According to PET-MAD-S 1.6 (machine-learned potential), LaB6 (lanthanum hexaboride) in Pm-3m ((111) biaxial strain, ε = -3%) has a cell volume per atom of 10.0 Å^3/atom. As measured, unstrained LaB6 (Pm-3m) has a volume of 10.26 Å³/atom (diffraction). According to MACE-MPA-0 (machine-learned potential), TiSi2O6 in C222 ((001) biaxial strain, ε = +1.5%) has a cell volume per atom of 16.1 Å^3/atom. At the DFT-r2SCAN level, dhcp Al in P63/mmc (+3% biaxial strain in the (0001) plane) shows a cell volume per atom of 16.4 Å^3/atom. Experiment gives unstrained Al (Fm-3m) a volume of 16.60 Å³/atom (diffraction). According to PET-OMat-S (machine-learned potential), PtNiSi2 in Pmc21 ((010) biaxial strain, ε = +1%) has a cell volume per atom of 13.8 Å^3/atom. According to MACE-MPA-0 (machine-learned potential), Zr2TiMoSi8 in P2 has a cell volume per atom of 15.0 Å^3/atom. According to Stillinger-Weber (force field), ordered Cd0.5Zn0.5S0.125Te0.875 in Cm ((100) biaxial strain, ε = -2%) has a cell volume per atom of 29.2 Å^3/atom. According to MACE-MPA-0 (machine-learned potential), Mn3BiO8 in R-3m has a cell volume per atom of 13.4 Å^3/atom. At the DFT-PBEsol level, CuMn2BiSe4 in Cm shows a cell volume per atom of 23.9 Å^3/atom. At the DFT-PBEsol level, Si2CGe in P3m1 ((0001) biaxial strain, ε = -1%) shows a cell volume per atom of 14.9 Å^3/atom. At the SevenNet-0 (machine-learned potential) level, FeCoNi2 in Pmm2 shows a cell volume per atom of 11.0 Å^3/atom. According to EAM (force field), Fe7Co4Ni3 in P4/mmm (uniaxially strained by -0.75% along [001]) has a cell volume per atom of 11.4 Å^3/atom. At the rev-vdW-DF2 level, CoPt2NiSi4 in Pm (-1% biaxial strain in the (010) plane) shows a cell volume per atom of 13.5 Å^3/atom. At the optB88-vdW level, Cu4BN2Cl in P4/mmm shows a cell volume per atom of 12.7 Å^3/atom. According to DFT-r2SCAN, ordered Si1.5Ge0.5C in Imm2 has a cell volume per atom of 13.1 Å^3/atom. At the DFT-PBEsol level, zinc-blende GaSb in F-43m shows a cell volume per atom of 28.6 Å^3/atom. At the DFT-PBEsol level, Pb2AsVO6 in Amm2 shows a cell volume per atom of 15.4 Å^3/atom. According to DFT-r2SCAN, GdN in Fm-3m has a cell volume per atom of 15.4 Å^3/atom. In the lab, it shows a volume of 15.62 Å³/atom (diffraction). At the DFT-PBE level, ordered In0.5Ga0.5As in P3m1 shows a cell volume per atom of 26.7 Å^3/atom. According to Tersoff (force field), ordered Ge0.875Si0.125 in Pmm2 ((100) biaxial strain, ε = +1.5%) has a cell volume per atom of 22.8 Å^3/atom. At the GFN1-xTB (tight binding) level, gray tin (tin) ((001) biaxial strain, ε = +1.5%) shows a cell volume per atom of 34.8 Å^3/atom. As measured, unstrained Sn (Fd-3m) has a volume of 34.19 Å³/atom (diffraction). At the rev-vdW-DF2 level, rock-salt SnSe in Fm-3m (remark: doubtful) shows a cell volume per atom of 27.3 Å^3/atom. When it is measured, the volume is 27.27 Å³/atom (diffraction). At the SevenNet-l3i5 (machine-learned potential) level, Al2RuFeO6 in C2/m shows a cell volume per atom of 12.5 Å^3/atom. At the PBE+D4 level, AlB3N4 in Imm2 shows a cell volume per atom of 9.7 Å^3/atom. According to MACE-MPA-0 (machine-learned potential), InGaN2 in R3m has a cell volume per atom of 13.8 Å^3/atom. According to MACE-MPA-0 (machine-learned potential), CsBa2AsCl2 in P-6m2 (+0.75% uniaxial strain along [11-20]) has a cell volume per atom of 39.5 Å^3/atom. According to PET-OMAD-S (machine-learned potential), K3NaS2O8 in P-3m1 has a cell volume per atom of 14.6 Å^3/atom. In experiments on K3NaS2O8 (P-3m1), the volume is 14.59 Å³/atom (diffraction). According to PW91, PbZnS2 in R-3m (at 6 GPa) has a cell volume per atom of 19.8 Å^3/atom. According to DFT-PBEsol, C15 ZrFe2 in Fd-3m has a cell volume per atom of 13.9 Å^3/atom. In experiments on it, the volume is 14.83 Å³/atom (diffraction). At the DFT-PBEsol level, ordered Mg0.5Hg0.25Zn0.25O in P4/mmm ((100) biaxial strain, ε = +0.5%) shows a cell volume per atom of 11.2 Å^3/atom. According to PET-OMat-S (machine-learned potential), TaMoCo2 in Cmmm has a cell volume per atom of 13.5 Å^3/atom. At the PET-OMat-S (machine-learned potential) level, YCr5Fe7 in Imm2 shows a cell volume per atom of 12.4 Å^3/atom. According to SevenNet-l3i5 (machine-learned potential), InGaS3 in C2/m has a cell volume per atom of 22.2 Å^3/atom.